compound, space group, system, method, calculated band gap Eg [eV], experiment
AlGa2N3, Cc, -1.5% uniaxial strain along [100], GW (G0W0@PBE), 3.8, "AlGa2N3 (alloy, P63mc): band gap 4.09 eV (film, photoluminescence peak)"
sinoite (Si2N2O), -, -, RPBE, 5.0, -
Ag2S, Cmcm, "-2.4% biaxial strain in the (001) plane, other dimensions held", DFT (PBEsol), 1.0, "unstrained Ag2S (α, P21/c): band gap 0.9 eV (bulk, approximate value)"
Li5SbO5, C2/m, -3% uniaxial strain along [001], DFT (PBEsol), 3.1, -